[DFT-r2SCAN] Mg3 N5 Ta1 Zr1 (#8): V/N = 11 Å^3/atom
[r²SCAN+rVV10] Au1 F6 Tl1 (#92): V/N = 14 Å^3/atom [measured: volume = 14.27 Å³/atom (diffraction)]
[DFT-HSE06] Ba1 Hf1 Lu2 O6 (#146): V/N = 14 Å^3/atom
[DFT-r2SCAN] Ba2 F5 I1 Mn1 (#12): V/N = 21 Å^3/atom
[DFT-HSE06] Au1 F4 Na1 (#140): V/N = 14 Å^3/atom [measured: volume = 13.90 Å³/atom (diffraction)]
[DFT-PBE] Bi1 Cs1 Se2 (#166): V/N = 35 Å^3/atom
[r²SCAN+U] F6 Mn1 Ni2 (#113): V/N = 12 Å^3/atom
[r²SCAN+U+rVV10] MnB2O4 (I4122): V/N = 8 Å^3/atom
[DFT-PBE] MoSi2 (F222): V/N = 14 Å^3/atom [measured: MoSi2 (I4/mmm): volume = 13.42 Å³/atom (diffraction)]
[DFT-r2SCAN] La3 Sb4 Yb3 (#129): V/N = 32 Å^3/atom
[DFT-HSE06] Ba9Dy4Ga2O18 (P-3): V/N = 17 Å^3/atom
[PBE0] Ba1 F4 Zn1 (#36): V/N = 15 Å^3/atom [measured: volume = 14.72 Å³/atom (113 K, diffraction)]
[DFT-PBE] C1 Cr2 Ru2 (#164): V/N = 11 Å^3/atom
[r²SCAN+rVV10] KF (Fm-3m): V/N = 18 Å^3/atom [measured: volume = 19.11 Å³/atom (diffraction)]
[DFT-PBE] Mn1 Se1 (#63): V/N = 23 Å^3/atom [measured: Mn1 Se1 (P63mc): volume = 24.70 Å³/atom (diffraction)]
[DFT-r2SCAN] Be1 Gd1 Si1 (#194): V/N = 18 Å^3/atom